Computed values

Compound & Space group & Case & Functional & Remark & Result & experiment \\
\hline
Co6SiBi4 & P6_3/mmc & - & GGA-PBE & - & largest local magnetic moment (spin contribution) 0.000 μ_B & - \\
NaHMn2O5 & Cm & - & HSEsol & not the ground state & largest local magnetic moment (spin contribution) 2.742 μ_B & - \\
MgFeF4 & Cmmm & ε = -2.25% along [001], all other strain components zero & B3LYP & - & largest local magnetic moment (spin contribution) 3.729 μ_B & - \\
CdSnCu2O4 & C2 & - & revPBE & doubtful: the run may have ended in a false, metastable or unconverged electronic or spin state & largest local magnetic moment (spin contribution) 0.002 μ_B & - \\
yavapaiite-type BaMoP2O8 & - & under uniaxial strain of +1% in the [001] direction & LDA & - & largest local magnetic moment (spin contribution) 1.548 μ_B & unstrained BaMoP2O8 (monoclinic yavapaiite-type, C2/m): ordered moment 1.42 μB (for Mo, 1.5 K, neutron powder diffraction) \\
CFTS (Cu2FeSnS4) & Fmm2 & - & r²SCAN & - & largest local magnetic moment (spin contribution) 3.237 μ_B & - \\
Ruddlesden-Popper Sr2MnO4 & - & under an applied pressure of 6 GPa & r2SCAN+rVV10 & - & largest local magnetic moment (spin contribution) 2.720 μ_B & Sr2MnO4 (K2NiF4 type, I4/mmm) at ambient pressure: ordered moment 2.42 μB (for Mn, along c, neutron diffraction) \\
HfTaTi2O8 & Cmmm & - & GGA-PBE & - & largest local magnetic moment (spin contribution) 0.353 μ_B & - \\
LiFeF4 & I4_1/amd & - & GGA-PBE & not the ground state & largest local magnetic moment (spin contribution) 3.795 μ_B & - \\
La2FeAlO6 & P4/mmm & - & RPBE & doubtful & largest local magnetic moment (spin contribution) 2.671 μ_B & - \\
Gd3Ir4As4 & I-43m & - & PBE+U & - & largest local magnetic moment (spin contribution) 6.990 μ_B & - \\
NdOI & P4/nmm & under an applied pressure of 8 GPa & LDA (VWN) & - & largest local magnetic moment (spin contribution) 3.007 μ_B & - \\
Ba3RuMnO7 & I4mm & - & r²SCAN & - & largest local magnetic moment (spin contribution) 3.430 μ_B & - \\
Eu2NiGa3 & P6_3/mmc & - & PBE+U & - & largest local magnetic moment (spin contribution) 6.740 μ_B & - \\
Lu2MnGeTe5 & P3m1 & - & GGA-PBEsol & - & largest local magnetic moment (spin contribution) 4.505 μ_B & - \\
GdNb3O9 & C2/m & - & PBE+U & - & largest local magnetic moment (spin contribution) 6.840 μ_B & - \\
Ni & Fm-3m & spins alternating (111) planes & LDA & - & largest local magnetic moment (spin contribution) 0.119 μ_B; total energy relative to the FM-initialised calculation 49.97 meV per Ni atom & Ni (fcc, Fm-3m): ordered moment 0.6 μB (for Ni, 0 K, neutron diffraction) \\
Bi2VO5 & Cmc2_1 & - & PBE+U & - & largest local magnetic moment (spin contribution) 0.940 μ_B & - \\
Ca2MnGaF9 & P2_1 & - & PBE+U & - & largest local magnetic moment (spin contribution) 4.670 μ_B & - \\
NiMn2SnO6 & R3 & +3% isotropic strain within the (0001) plane & WC & - & largest local magnetic moment (spin contribution) 3.959 μ_B & - \\
FeB2N3 & R32 & FM state & HSE06 & - & largest local magnetic moment (spin contribution) 0.550 μ_B & - \\
Ni2P2S3Se3 & R3 & - & r2SCAN+rVV10 & - & largest local magnetic moment (spin contribution) 1.321 μ_B & - \\
GdCuInO4 & I4mm & - & TPSS & - & largest local magnetic moment (spin contribution) 6.690 μ_B & - \\
MnCoF4 & Cmmm & - & LDA+U & - & largest local magnetic moment (spin contribution) 4.537 μ_B & - \\